Computed values

TaCo$_{4}$ [I4/m, No. 87] | r²SCAN | density 11.38 g/cm^3 | mean distance to the closest neighbouring atom 2.415 Å | lattice parameter a 5.641 Å | c-axis lattice parameter 3.820 Å | average distance from the Co site to its 12 nearest neighbors 2.581 Å
CuSiO$_{3}$ (copper metasilicate) [Pmma, No. 51], -2.4% biaxial strain in the (001) plane | LDA (remark: not the ground state) | theoretical energy gap 0.00 eV [experiment: unstrained CuSiO3 (dehydrated dioptase, R-3): band gap = 3.52 eV (powder, 300 K, UV-VIS reflectance)]
CsTlCu2F4 [I222] | PET-MAD-S 1.6+D3(BJ) (machine-learned potential) | lowest ω$_{opt}$(Γ) (< 0 if imaginary) 29.11 cm^-1
Au3In [I4/mmm] | r²SCAN | average volume per atom 18.4 Å3/atom [experiment: Au3In (Pmmn): volume = 17.98 Å³/atom (diffraction)]
Sn$_{6}$Ge$_{3}$Si$_{5}$ [R3m, No. 160] | mBEEF | theoretical energy gap 0.00 eV
In2Ga2P3As [Pm], +1.5% biaxial strain in the (001) plane | PBEsol (remark: doubtful: the gap is so narrow that the bands may be inverted) | hole effective mass (harmonic mean over directions) 0.094 m_e
Sr12Si3GeO4 [Pm], +1.5% uniaxial strain along [001] | PBEsol | CBM effective mass 0.13 m_e
Co$_{3}$Ni$_{3}$GeSi$_{5}$ [Pmm2, No. 25], -1% biaxial strain in the (001) plane | r²SCAN | net magnetic moment μ 0.13 μB/atom
MoAs2 [C2/m] | AM05 | electronic density of states near the Fermi level (within about 0.2 eV) 0.361 states/eV per atom
RuNi$_{2}$Cu$_{3}$ [Pm, No. 6], +2% biaxial strain in the (010) plane | r²SCAN | lattice parameter a 4.482 Å | lattice constant b 2.492 Å | c-axis lattice parameter 6.351 Å | density 9.575 g/cm^3 | mean distance to the closest neighbouring atom 2.492 Å | shortest Ni–neighbor distance in the first coordination shell 2.492 Å
SrCaFeN$_{2}$ [C2/m, No. 12] | PBEsol+DMFT | theoretical energy gap 0.35 eV
Rb$_{2}$MnI$_{6}$ [Fm-3m, No. 225] | SevenNet-l3i5 (machine-learned potential) | bulk modulus K 8 GPa
Ti$_{4}$Ge$_{2}$SnPb [P2/m, No. 10] | r2SCAN+SOC | average volume per atom 19.6 Å3/atom
C$_{5}$H$_{3}$ClN$_{2}$O$_{2}$ [P1, No. 1], at 2 GPa | r2SCAN+D3(BJ) | lattice parameter a 3.513 Å | lattice constant b 5.651 Å | c-axis lattice parameter 6.833 Å | density 1.998 g/cm^3 | mean distance to the closest neighbouring atom 1.224 Å | shortest N–neighbor distance in the first coordination shell 1.224 Å [experiment: C5H3ClN2O2 (P1): a = 3.76, b = 5.864, c = 7.019 Å (single crystal, 100 K, single-crystal X-ray diffraction, on the paper's own axes)]
BaCu$_{2}$TiS$_{4}$ [I222, No. 23], at 3 GPa | LDA | CBM effective mass 0.58 m_e
BaPdSn3 [I4mm] | HSE06 | electronic density of states near the Fermi level (within about 0.2 eV) 0.284 states/eV per atom